Compound, Symmetry, System, Method, Result, experimental value
CuCo3O6, R3, -, PBE, bulk modulus B 226 GPa, -
NaHS, P3112, -, r2SCAN, enthalpy of formation -0.80 eV atom⁻¹, NaHS (R-3m): formation enthalpy -236.4 kJ/mol (298 K)
hexagonal VMoN2, P-6m2, -, PBE, volume per atom 9.4 Å³/atom, -
triclinic NaNbOBr4, P1, -, r²SCAN+rVV10, theoretical direct band gap 2.10 eV, -
triclinic HfNb2Br6, P1, nonmagnetic calculation, r²SCAN+D4, volume per atom 26.5 Å³/atom, -
tetragonal TiNi2ZnSb2, I-42d, -, PBE, magnetization M 0.00 μ_B/atom, -
tetragonal CsClO4, P42/nmc, -, HSE06, theoretical energy band gap 7.64 eV, -
tetragonal TlAl2PS6, I4/mcm, -, r²SCAN+rVV10, crystallographic density D_x 2.98 g cm⁻³; energy above the lowest-energy combination of other phases 63 meV/atom; cohesion energy 3.96 eV atom⁻¹, -
tetragonal Li2Hf3Os2In2, I4/mmm, -, r2SCAN, modulus of elasticity in shear 62 GPa; tensile modulus 148 GPa, -
hexagonal Zr4IrTe3, P-6m2, -, r2SCAN, modulus of elasticity in shear 54 GPa; tensile modulus 136 GPa, -
hexagonal LaPtSn, P63/mmc, -, r2SCAN, theoretical energy band gap 0.00 eV, -
orthorhombic KBiTi2O6, Amm2, -, HSE06, theoretical direct band gap 4.41 eV, "K0.5Bi0.5TiO3 (alloy, P4mm): optical gap 3.01 eV (ceramic, direct-gap Tauc plot, UV-visible Tauc plot)"
TiSbI3Cl4, P-3, -, r²SCAN+D4, volume per atom 37.1 Å³/atom, -
CsAgI2, I-42d, -, r²SCAN+rVV10, volume per atom 40.9 Å³/atom, -
trigonal HfNi3Sn2, P-3m1, -, PBE, theoretical energy band gap 0.00 eV, -
tetragonal Hf2CuGaSb2, P-4m2, -, r2SCAN, magnetization M 0.00 μ_B/atom, -
orthorhombic K2Pb2Ge2O9, Cmcm, -, r2SCAN, magnetization M 0.00 μ_B/atom, -
hexagonal W2Cr7Os3C8, P-6m2, -, r2SCAN, enthalpy of formation 0.08 eV atom⁻¹, -
cubic KCr2F6, Fm-3m, -, r2SCAN, enthalpy of formation -3.00 eV atom⁻¹, -
Mn2SiSe4 olivine, -, -, r²SCAN+rVV10, volume per atom 22.5 Å³/atom, -
chalcopyrite AgAlTe2, -, -, HSEsol, theoretical direct band gap 2.09 eV; theoretical E_gap with SO coupling 1.89 eV; crystallographic density D_x 5.43 g cm⁻³; energy above the lowest-energy combination of other phases -61 meV/atom, "band gap 2.3 eV, band gap 2.2 eV (chalcopyrite)"
orthorhombic Li2Fe11Pd3N4, Pmmm, -, r2SCAN, crystallographic density D_x 7.40 g cm⁻³; cohesion energy 4.50 eV atom⁻¹; total DOS at the Fermi energy 0.333 per eV per atom, -
rhombohedral LiMnF3, R3, -, r2SCAN, crystallographic density D_x 3.57 g cm⁻³; energy above the lowest-energy combination of other phases 45 meV/atom; cohesion energy 4.45 eV atom⁻¹, -
CsKAu2S4, P4/m, -, HSE06, theoretical energy band gap 2.00 eV, -